Computed values

Within DFT-PBE, Se_O in niobium(II) oxide (NbO) (space group Pm-3m, No. 221) (site fraction 1/12) is found to have a density of states within about 0.4 eV of the Fermi level of 0.435 states/eV per atom. Within vdW-DF-cx, a (100) slab of NbWSi4 (space group Cmmm, No. 65) (thickness t = 9.1 Å) is found to have a computed band gap of 0.0 eV. CrAu7 (space group Fm-3m, No. 225) was studied in DFT-r2SCAN, where its density of states within about 0.4 eV of the Fermi level equals 0.295 states/eV per atom, its spin polarisation near the Fermi level equals -4.54 % and its largest spin moment on one atom equals 3.878 μB. Within DFT-PBE, Na_i× in sodium tetrafluoroaurate(III) (NaAuF4) (space group I4/mcm, No. 140) (cell size N_atoms = 24) is found to have a largest shift of a host atom of 0.331 Å. Within DFT-PBE, calcium carbodiimide (CaCN2) (space group R-3m, No. 166) is found to have a lattice constant a of 3.722 Å and a lattice constant c of 14.87 Å. As measured, it has a = 3.67, c = 14.85 Å (CsCl2I type). A (001) slab of tetragonal tungsten silicide (thickness t = 3.9 Å) was studied in DFT-PBE, where its density of states within about 0.2 eV of the Fermi level equals 1.132 states/eV per atom. A (110) slab of Rb3BrI2 (space group P4/mmm, No. 123) (thickness t = 12.1 Å) was studied in RPBE+D3, where its electron affinity equals 1.5 eV. Within DFT-PBE, PdCoO2 delafossite is found to have a lattice constant a of 2.861 Å, a lattice constant c of 17.83 Å, a density of 7.777 g/cm³, a mean distance to the nearest neighbour of 1.936 Å and a shortest distance between two atoms of 1.912 Å. In experiments on it, a = 2.831, c = 17.746 Å (delafossite 3R, hexagonal setting, powder X-ray diffraction).